Simulation summary

Crystal, Symmetry, Case, Method, Average volume per atom [Å³ per atom], experiment
Li4Mg, C2/m, (001) in-plane biaxial strain of -3%, rev-vdW-DF2, 19.7, -
Sr2NiCoO6, P4/mmm, -3.6% biaxial strain in the (100) plane, PET-OMat-S (machine-learned potential), 11.2, -
Pb2HgTe3, Imm2, -, PET-OMat-S (machine-learned potential), 34.8, -
Fe2Co3Ni3, P-4m2, (001) in-plane biaxial strain of -1%, PET-OMat-S (machine-learned potential), 10.9, -
HInO2, Pmn21, uniaxially strained by -3% along [001], PET-OMat-S (machine-learned potential), 10.3, unstrained HInO2 (Pmn21): volume 9.80 Å³/atom (diffraction)
WSSe, P-3m1, "P-3m1-type order, 10% pairs of dissimilar atoms", rev-vdW-DF2, 19.3, -
rutile TiO2, P42/mnm, -, GFN1-xTB (tight binding), 9.3, volume 10.41 Å³/atom (diffraction)
K2SnCl6, Fm-3m, -, PET-MAD-S 1.6 (machine-learned potential), 27.8, volume 27.64 Å³/atom (diffraction)
TiMo, C2/m, +0.75% uniaxial strain along [001], PET-OMat-S (machine-learned potential), 16.2, -
ReO3-type WO3, -, -, SevenNet-0 (machine-learned potential), 14.4, WO3 (P21/c): volume 13.24 Å³/atom (diffraction)
In5Ga3, C2/m, -, LDA, 22.3, -
ordered Ta0.5Nb0.5Bi, Imm2, -, PBEsol, 22.4, -
wurtzite GaAs, -, -, PBE+D3, 23.5, GaAs (F-43m): volume 22.59 Å³/atom (diffraction)
ordered AlP0.4As0.4Sb0.2, I-4m2, -, GFN1-xTB (tight binding), 22.2, -
diamond (C), -, (110) in-plane biaxial strain of +3%, PBE, 6.0, "unstrained C (Fd-3m): volume 5.67 Å³/atom (323 K, diffraction)"
C14 Laves phase TiCr2, -, -, PET-OMat-S (machine-learned potential), 13.4, volume 14.05 Å³/atom (diffraction)
beta-BiI, -, (100) in-plane biaxial strain of +2.4%, LDA, 39.2, unstrained BiI (C2/m): volume 39.78 Å³/atom (diffraction)
chalcopyrite CuGaTe2, -, -, PBE, 29.0, -
Ba2FeNbO6, Amm2, -1.5% biaxial strain in the (001) plane, CHGNet 0.3.0 (machine-learned potential), 13.8, -
CsInNb2O7, P4/mmm, -, r2SCAN, 15.3, -
AlB6N7, Fmm2, at p = 1 GPa, PBE+D3(BJ), 9.2, -
InGa5N6, Cm, -, PET-MAD-S 1.6 (machine-learned potential), 12.0, -
LiAsSe2, C2/m, C2/m symmetry prior to optimization, PBE+D3, 21.2, "LiAsSe2 (Cc): volume 21.74 Å³/atom (100 K, diffraction)"
α-Sr2VO4, I4/mmm, -, PBEsol, 12.9, volume 13.22 Å³/atom (diffraction)
TaNb3C4, Pmm2, +2.4% biaxial strain in the (100) plane, PET-MAD-S 1.6 (machine-learned potential), 12.0, -
zinc-blende BeSe, -, -, PBE, 17.3, -
HfWO5, Pmn21, -, SevenNet-l3i5 (machine-learned potential), 14.7, -
ordered In0.4Al0.6As, R3m, (0001) in-plane biaxial strain of -3%, PBEsol, 23.9, -
ordered PtS1.5Se0.5, P3m1, -, PBE+D3(BJ), 19.1, -
YGaAl4N6, Cm, -, PBEsol, 11.7, -
NbW2CN2, Cm, +1.5% biaxial strain in the (001) plane, PET-MAD-S 1.6 (machine-learned potential), 10.7, -
BaPbZr2O6, Pmm2, (001) in-plane biaxial strain of -1.5%, LDA, 14.0, -